First-principles data

Task: estimate the r2SCAN+rVV10 result for CaZnN (P4/nmm).
Answer: heat of formation -0.63 eV atom⁻¹

In experiments on SrMoO4 (I41/a), the formation enthalpy is -1561.1 kJ/mol (298 K).
Task: estimate the r2SCAN meta-GGA result for scheelite-type strontium molybdate.
Answer: heat of formation -2.77 eV atom⁻¹

Task: estimate the r2SCAN+rVV10 result for SrSbS₃ (Cc).
Answer: heat of formation -1.11 eV atom⁻¹

Measurements on Y2Ti2O7 (Fd-3m) find a formation enthalpy of -3870 kJ/mol (powder, 298.15 K, oxide melt solution calorimetry).
Q: What does r2SCAN meta-GGA give for pyrochlore yttrium dititanate?
A: The heat of formation is -3.65 eV atom⁻¹.

Q: What does r2SCAN meta-GGA give for CaCr₄Al₈ (I4/mmm)?
A: The heat of formation is -0.25 eV atom⁻¹.

Task: estimate the r2SCAN+rVV10 result for La₂Pd₂Cd (P4/mbm).
Answer: heat of formation -0.78 eV atom⁻¹

Task: estimate the r2SCAN meta-GGA result for Cs₅Mo₄O₁₃(OH)₃ (R3).
Answer: heat of formation -1.99 eV atom⁻¹

Q: What does r2SCAN meta-GGA give for K₃Bi₄Te₈ (R3̄m)?
A: The heat of formation is -0.55 eV atom⁻¹.